formula, symmetry, system, theory, remark, result, experiment
ScAlO3, R32, "+2% uniaxial strain along [0001], other dimensions held", vdW-DF, doubtful, hole conductivity effective mass (directional harmonic mean) 1.797 m_0, -
trigonal ordered Mg₀.₅Zn₀.₅O, #156, "ordered, space group P3m1, 17% unlike pairs", SevenNet-l3i5 (machine-learned potential), -, ΔEf -2.03 eV per atom, -
cubic AlMn₂Nb, #225, +1% equibiaxial strain in (001), DFT (PBE), -, ρ 6.998 g/cm3; average distance from each atom to its closest neighbor 2.607 Å; d_min(Nb–first shell) 2.607 Å; longest Nb bond length in the first coordination shell 2.607 Å; ε⊥ (normal to the (001) plane) -0.919 %, -
monoclinic Nb₂Co₂MnO₈, #15, -, PBE+U, -, volume 11.9 Å³ per atom, -
tungsten diselenide (WSe₂), -, "2D form, +2% in-plane biaxial strain", HSE06@PBE, -, calculated energy gap 1.78 eV, -
trigonal Cd₂Mg₂Se₃Te, #156, -, PBE0, -, calculated energy gap 2.50 eV, -
hexagonal ReWS₄, #187, -, DFT (LDA), doubtful: it includes the strain energy of another functional's geometry, ΔEf -0.72 eV per atom, -
tetragonal PbSnBa₂O₆, #123, -, LAK, -, calculated energy gap 0.00 eV, -
ZrN, P63/mmc, -, AM05, doubtful, average Fermi velocity 4.818 10⁵ m/s, -
tetragonal SnTi₂Pb₃O₉, #99, +1% equibiaxial strain in (100), DFT (PBEsol), -, strain energy 1.151 meV/atom; average in-plane stress (tensile positive) 1.673 GPa, -
MnP-type iron monophosphide, -, -, DFT (PBEsol), -, unit-cell edge length a 5.122 Å; b lattice parameter 3.023 Å; lattice parameter c 5.733 Å; ρ 6.498 g/cm3; average distance from each atom to its closest neighbor 2.215 Å; d_min(Fe–first shell) 2.215 Å, "a = 5.197, b = 3.099, c = 5.794 Å (orthorhombic MnP-type, 300 K, Pnma setting, diffraction, on the paper's own axes), density 6.07 g/cm³ (MnP type, 298 K)"
trigonal W₂V₂Se₇Te, #156, -, PBE+D3(BJ), -, density of electronic states g(E) within roughly 0.4 eV on either side of the Fermi level 0.329 states/eV per atom; degree of spin polarisation around EF -23.82 %; maximum local spin moment 0.865 μB, -
cubic potassium hexabromoselenate, -, -, PBE+D3(BJ), -, volume 31.2 Å³ per atom, volume 30.91 Å³/atom (diffraction)
L12 Pb₃La, -, +1% equibiaxial strain in (001), PET-OMAD-S (machine-learned potential), -, volume 29.6 Å³ per atom, unstrained Pb3La (Pm-3m): volume 30.16 Å³/atom (diffraction)
tetragonal Zn₃CdO₂Te₂, #115, -, DFT (PBE), -, ρ 6.007 g/cm3; average distance from each atom to its closest neighbor 2.334 Å; unit-cell edge length a 3.983 Å; lattice parameter c 10.38 Å; mean bond length between the O site and its 4 nearest neighbours 2.135 Å, -
beta-germanium nitride, -, -, HSE03, -, calculated energy gap 3.25 eV, -